DFT (r2SCAN) run on Cs2 Hg1 P2 Rb2 (space group R-3m) finished: energy of formation = -0.5 eV/atom
revTPSS run on LaYIr2B2N2 (space group P4mm) finished: energy of formation = -1.1 eV/atom
SCAN run on Cu1 S1 Sc1 Se1 (space group C2/m) (remark: doubtful: it includes the strain energy of another functional's geometry) finished: energy of formation = -1.4 eV/atom
hybrid DFT (HSE06) run on Au2 Cd1 Ge1 Te4 (space group I-42m) finished: energy of formation = -0.2 eV/atom
PET-OMAD-S (machine-learned potential) run on RbBaAs (space group F-43m) finished: energy of formation = -0.7 eV/atom
optB86b-vdW run on Fe1 Ni1 Pt8 (space group P2/m) (remark: doubtful: it includes the strain energy of another functional's geometry) finished: energy of formation = -0.1 eV/atom
rVV10 run on Ga1 In3 Se2 Te2 (space group Cm) finished: energy of formation = -0.4 eV/atom
DFT (r2SCAN) run on Ag1 In3 P2 Se2 (space group P-4m2) finished: energy of formation = -0.4 eV/atom
DFT-PBEsol run on In1 N2 Ti4 Zn1 (space group P-6m2) finished: energy of formation = -1.2 eV/atom
hybrid DFT (HSE06) run on Ge1 Mg4 Mn4 Si1 Sn2 (space group Imm2) finished: energy of formation = -0.2 eV/atom
hybrid DFT (HSE06) run on zinc diphosphide (ZnP2) (space group Pna2_1) finished: energy of formation = -0.3 eV/atom; vs experiment: ZnP2 (phase not stated): formation enthalpy = -24.3 kcal/mol, or -0.351 eV/atom (298 K)
r2SCAN+D4 run on Al1 Ga2 In1 Sb4 (space group Amm2) (remark: doubtful: it includes the strain energy of another functional's geometry) finished: energy of formation = -0.2 eV/atom
DFT (r2SCAN) run on magnesium germanium phosphide (MgGeP2) (space group Pna2_1) finished: energy of formation = -0.4 eV/atom
PET-OMAD-S (machine-learned potential) run on Al2 Pd1 Se4 (space group I-42m) finished: energy of formation = -0.5 eV/atom
hybrid DFT (HSE06) run on Al2 Ba2 Cu1 (space group R-3m) finished: energy of formation = -0.2 eV/atom
PET-OMat-S (machine-learned potential) run on Al5 Bi2 P3 (space group R3m) finished: energy of formation = -0.2 eV/atom
DFT-PBEsol run on Cu2Ag2Al (space group I4/mmm) finished: energy of formation = -0.1 eV/atom
r2SCAN+SOC run on Ba2Al7Si (space group P-4m2) finished: energy of formation = -0.3 eV/atom
hybrid DFT (HSE06) run on Ca1 Se4 Zn3 (space group P-43m) finished: energy of formation = -1.1 eV/atom
r2SCAN-L run on N4 Nb1 Ta3 (space group P-6m2) finished: energy of formation = -1.3 eV/atom
DFT-PBEsol run on CsRbScInO4 (space group P2/m) finished: energy of formation = -2.1 eV/atom
hybrid DFT (HSE06) run on stannic oxide (SnO2) (space group Ibam) (remark: doubtful: it includes the strain energy of another functional's geometry) finished: energy of formation = -1.4 eV/atom; vs experiment: SnO2 (tetragonal, P42/mnm): formation enthalpy = -580.7 kJ/mol (298 K)
hybrid DFT (HSE06) run on Mo2 Si6 Ta1 (space group C222) (remark: doubtful: it includes the strain energy of another functional's geometry) finished: energy of formation = -0.5 eV/atom
DFT (LDA) run on C1 Cl2 In2 (space group P-3m1) finished: energy of formation = -0.2 eV/atom
hybrid DFT (HSE06) run on Al1 In3 N7 Sc3 (space group R3m) (remark: doubtful: it includes the strain energy of another functional's geometry) finished: energy of formation = -0.9 eV/atom
DFT (LDA) run on dititanium nitride (Ti2N) (space group P6_3/mmc) finished: energy of formation = -1.1 eV/atom; vs experiment: Ti2N (P42/mnm): formation enthalpy = -397.4 kJ/mol (handbook value quoted as experimental)
DFT (LDA) run on V4NiZn (space group P4/mmm) (remark: doubtful: it includes the strain energy of another functional's geometry) finished: energy of formation = -0.1 eV/atom
DFT (r2SCAN) run on Ba2 Mg1 O6 Sb1 (space group Fm-3m) finished: energy of formation = -2.5 eV/atom
DFT (r2SCAN) run on Cu3 Ir1 (space group Pmmm) finished: energy of formation = 0.1 eV/atom
SevenNet-0 (machine-learned potential) run on Ag1 In1 O4 Zn2 (space group I-42m) finished: energy of formation = -1.1 eV/atom
DFT (r2SCAN) run on Mg1 Rb2 Se4 Th1 (space group P2/m) finished: energy of formation = -1.7 eV/atom
hybrid DFT (HSE06) run on Ti4C2AsP (space group P-6m2) (remark: doubtful: it includes the strain energy of another functional's geometry) finished: energy of formation = -1.1 eV/atom